W2SSe3 in P3m1, #156; GFN1-xTB (tight binding); calculated band gap 1.40 eV
Al2CuB6 in C2/m, #12; optB88-vdW; calculated band gap 0.00 eV
Ni5Pt2Fe in P4/mmm, #123; r²SCAN; calculated band gap 0.00 eV
FeMnAs in P4/nmm, #129, under uniaxial strain of -1.5% in the [110] direction; LAK; calculated band gap 0.00 eV
W2S3Se in P3m1, #156, biaxial ε_∥ = +1%, (0001) plane; GW (G₀W₀@PBE) (remark: doubtful); calculated band gap 1.24 eV
wurtzite BP; PBE0@PBE; calculated band gap 2.37 eV [experimental value: BP (zinc blende, F-43m): band gap 2.0 eV]
alpha-MgCl2 in R-3m, at 1 GPa; GW (G₀W₀@PBE); calculated band gap 8.12 eV [experimental value: MgCl2 (R-3m) at ambient pressure: band gap 9.2 eV]
3C-SiC, biaxial ε_∥ = -2%, (111) plane; HSE06@PBE; calculated band gap 2.14 eV [experimental value: unstrained SiC (3C, F-43m): band gap 2.2 eV (298 K)]
HfZrO4 in P-4m2; HSE06+D3(BJ); calculated band gap 5.95 eV
SnSe2 in Ibam, #72, under uniaxial strain of +1.5% in the [100] direction; HSE06@PBE; calculated band gap 2.17 eV [experimental value: unstrained SnSe2 (P-3m1): band gap 1.0 eV]
InGaP2 in P3m1; HSE06@PBE; calculated band gap 1.35 eV [experimental value: InGaP2 (phase not stated): band gap 1.8 eV]
RuHfSe4 in P4/mmm, #123; HSEsol; calculated band gap 0.00 eV
Ti2ZrVN4 in C2/m, #12; r²SCAN+D3(BJ); calculated band gap 0.00 eV
Ge3Sc2Se3Te3 in C2/m, #12, at 1 GPa; RPBE; calculated band gap 0.26 eV
In2Sb2Se3Te3 in Imm2, -2% uniaxial strain along [001]; GGA-PBEsol; calculated band gap 0.00 eV
ZrCs2F4Br2 in P4/mmm, #123, under uniaxial strain of +1% in the [001] direction; GGA-PBE; calculated band gap 0.00 eV
TaMo in Cmmm, +1.5% biaxial strain in the (100) plane; PBE+SOC; calculated band gap 0.00 eV
SbBAs2 in P-3m1, #164; HSE; calculated band gap 0.00 eV
WMoO6 in P4mm, at 6 GPa; r²SCAN; calculated band gap 0.40 eV
VLiI2F in P2/m; GGA-PBEsol; calculated band gap 0.35 eV
SnSi4 in R-3m, #166, biaxial ε_∥ = +1.2%, (10-10) plane; revPBE (remark: doubtful: so small a gap may close between the k-points); calculated band gap 0.06 eV
BiSbTe2 in P3m1, #156, under uniaxial strain of -1.2% in the [1-100] direction; r²SCAN+D4; calculated band gap 0.00 eV
LiK5Se3 in P-62m, #189; r²SCANh; calculated band gap 2.33 eV
Ni2AgGe in Fm-3m, on the lattice of Ni2ZnGe; r²SCAN; calculated band gap 0.00 eV
Mn2Y2O7 in Fd-3m, #227; LDA+U; calculated band gap 1.28 eV
AlNbO4 in I-4m2, on the lattice of TiNbO4; GGA-PBE; calculated band gap 1.92 eV
GaAl2PAs2 in Cm; PBE0@PBE; calculated band gap 2.71 eV
NiSn in Pm-3m; WC; calculated band gap 0.00 eV
HfZr7N8 in I4/mmm, +1% uniaxial strain along [100]; GGA-PBE; calculated band gap 0.00 eV
W2SeTe3 in P3m1, +3.6% biaxial strain in the (0001) plane, other dimensions held; DFT-LDA; calculated band gap 0.27 eV
BiPO4 in Cmcm, #63, at 3 GPa; GGA-PBEsol; calculated band gap 3.80 eV [experimental value: BiPO4 (P21/c) at ambient pressure: band gap 4.49 eV (powder, diffuse reflectance)]
Ir3Co3Al2 in P-6m2; r²SCAN; calculated band gap 0.00 eV